Calculated properties

Formula & Space group & System & Functional & Remark & Result & expt. \\
\hline
NaAgClBr & R3m & (0001)-plane biaxial strain: +1.5%, cell clamped out of plane & RPBE & - & ΔE vs. the undeformed cell 1.764 meV/atom; mean in-plane stress σ$_{∥}$ (positive = tensile) 0.667 GPa & - \\
MgNiO2 & C2/m & +1.5% biaxial strain in the (001) plane, other dimensions held & DFT-PBE & doubtful & largest on-site spin moment 1.457 Bohr magnetons; ΔE vs. the undeformed cell 5.086 meV/atom; mean in-plane stress σ$_{∥}$ (positive = tensile) 5.567 GPa & - \\
Hf3NiSi4 & Pm & +2.25% biaxial strain in the (010) plane & DFT-PBEsol & - & mean atomic volume 16 Å3/atom & - \\
rhombohedral antimony & - & +2.4% uniaxial deformation along [0001] & PET-OMat-S (machine-learned potential) & - & mean atomic volume 32 Å3/atom & unstrained Sb (R-3m): volume 30.20 Å³/atom (diffraction) \\
W$_{3}$MoGeSi$_{7}$ & I4mm & - & DFT (LDA) & - & density of states within about 0.4 eV of the Fermi energy 0.160 states/eV per atom & - \\
VCl2I2 & Cmmm & on the lattice of TaCl2I2 & rev-vdW-DF2 & - & largest on-site spin moment 1.089 Bohr magnetons & - \\
Ce$_{2}$RuAlO$_{6}$ & P4/mmm & - & DFT-PBEsol & - & formation enthalpy -2.6 eV atom⁻¹ & - \\
BaTiO3 & Amm2 & +1.5% biaxial strain in the (001) plane & GW (G0W0@PBE) & - & theoretical E$_{g}$ (direct) 4.463 eV & unstrained BaTiO3 (tetragonal, P4mm): smallest direct gap 3.13 eV (single crystal, 298 K, from k^2 extrapolation, optical absorption edge) \\